MgCd2ZnO4 in Pmmm, No. 47 / DFT (PBEsol) / atomic volume: 12 Å^3/atom
NbW2Mo3S6Se6 in P-62m / GFN1-xTB (tight binding) / atomic volume: 18 Å^3/atom
IrCu in P-6m2, No. 187 / PET-OMAD-S (machine-learned potential) / atomic volume: 13 Å^3/atom
MgZn3O4 in Amm2, No. 38 / SCAN / atomic volume: 12 Å^3/atom
Pb4TeSe3 in C2/m, No. 12 / MACE-MPA-0 (machine-learned potential) / atomic volume: 31 Å^3/atom
BiS2 in C2/m / DFT (PBE) / atomic volume: 25 Å^3/atom
cadmium selenide (CdSe) in P63/mmc, No. 194 / DFT (PBEsol) / atomic volume: 23 Å^3/atom [measured: CdSe (P63mc): volume = 28.05 Å³/atom (diffraction)]
K2Pb2PSb in P3m1, No. 156 / DFT (PBE) / atomic volume: 36 Å^3/atom